[HSE06 hybrid DFT] tetragonal indium monotelluride: calculated electronic band gap = 0.14 eV [measured: band gap = 0.4 eV (tetragonal TlSe-type, 77 K, scanning tunnelling spectroscopy)]
[HSE06 hybrid DFT] SrGe2O5 [P-1]: calculated electronic band gap = 4.34 eV
[r2SCAN meta-GGA] lithium imide [Pnma]: calculated electronic band gap = 3.00 eV
[HSE06 hybrid DFT] CsKGeBr4 [I4mm]: calculated electronic band gap = 1.67 eV
[r2SCAN+U] Mn₃O₂F₆ [P-1]: calculated electronic band gap = 0.00 eV
[r2SCAN meta-GGA] CuZn₁₁Ga₁₇ [Cm]: calculated electronic band gap = 0.00 eV
[HSE06 hybrid DFT] CdSb6S8I4 [P-1]: calculated electronic band gap = 2.14 eV
[HSE06 hybrid DFT] SrYMn₂O₆ [Pmn2₁]: calculated electronic band gap = 0.00 eV